PBE run on Ag2ScAlO4 (space group P-3m1) finished: shear modulus (VRH average) = 45.45 GPa, aggregate Young's modulus Y (VRH) = 122.5 GPa, C11 = 213.2 GPa, C12 = 75.42 GPa, C13 = 71.55 GPa
PET-OMat-S (machine-learned potential) run on Pb2Si4CGe5 (space group #156) finished: shear modulus (VRH average) = 9.85 GPa, aggregate Young's modulus Y (VRH) = 27.82 GPa, C11 = 68.66 GPa, C12 = 32.80 GPa, C13 = 55.13 GPa, C33 = 77.80 GPa
LDA run on Sn4S7Se (space group #160) finished: shear modulus (VRH average) = 27.81 GPa, aggregate Young's modulus Y (VRH) = 68.83 GPa, C11 = 83.19 GPa, C12 = 24.55 GPa, C13 = 21.12 GPa
PET-OMat-S (machine-learned potential) run on Zn8S5Se3 (space group #156) finished: shear modulus (VRH average) = 30.90 GPa, aggregate Young's modulus Y (VRH) = 79.68 GPa, C11 = 106.8 GPa, C12 = 46.17 GPa, C13 = 34.95 GPa, C33 = 122.0 GPa
PET-MAD-S 1.6 (machine-learned potential) run on PtAu (space group #166) finished: shear modulus (VRH average) = 35.24 GPa, aggregate Young's modulus Y (VRH) = 99.34 GPa, C11 = 267.5 GPa, C12 = 158.2 GPa, C13 = 146.0 GPa, C33 = 221.3 GPa
PBEsol run on Zr3N4 (space group Fd-3m) finished: shear modulus (VRH average) = 84.22 GPa, aggregate Young's modulus Y (VRH) = 223.7 GPa, C11 = 298.4 GPa, C12 = 175.9 GPa, C44 = 104.3 GPa; vs lab value: Zr3N4 (Pnma): Young's modulus 171.5 GPa (film, mean of five paired hardness and modulus readings)
PBE run on SnSi3 (space group #42), lattice fixed to that of GeSi3 finished: shear modulus (VRH average) = 31.29 GPa, aggregate Young's modulus Y (VRH) = 85.24 GPa
Stillinger-Weber (force field) run on HgZnSeTe (space group #160) finished: shear modulus (VRH average) = 20.69 GPa, aggregate Young's modulus Y (VRH) = 54.98 GPa, C11 = 79.52 GPa, C12 = 38.66 GPa, C13 = 38.25 GPa, C33 = 91.97 GPa
rigid-ion Morse (force field) run on Mn2ZrSnO6 (space group #146) finished: shear modulus (VRH average) = 90.92 GPa, aggregate Young's modulus Y (VRH) = 231.8 GPa, C11 = 285.8 GPa, C12 = 106.0 GPa, C13 = 123.7 GPa, C33 = 262.9 GPa
r2SCAN run on antifluorite Mg2Pb, lattice fixed to that of Mg2Sn finished: shear modulus (VRH average) = 33.04 GPa, aggregate Young's modulus Y (VRH) = 80.71 GPa, C11 = 85.51 GPa, C12 = 29.71 GPa, C44 = 36.98 GPa; vs lab value: unstrained Mg2Pb (Fm-3m): shear modulus 28.3 GPa, Young's modulus 68.2 GPa, C11 71.7 GPa, C12 22.1 GPa, C44 30.9 GPa
MACE-MPA-0 (machine-learned potential) run on Ca3Au8 (space group #229) finished: shear modulus (VRH average) = 10.02 GPa, aggregate Young's modulus Y (VRH) = 27.84 GPa, C11 = 47.86 GPa, C12 = 38.59 GPa, C44 = 16.69 GPa, Poisson's ratio from the Hill-averaged bulk and shear moduli = 0.389
PET-MAD-S 1.6 (machine-learned potential) run on Zr4AlN3 (space group #194) finished: shear modulus (VRH average) = 112.4 GPa, aggregate Young's modulus Y (VRH) = 274.2 GPa, C11 = 312.1 GPa, C12 = 90.26 GPa, C13 = 102.0 GPa, C33 = 261.3 GPa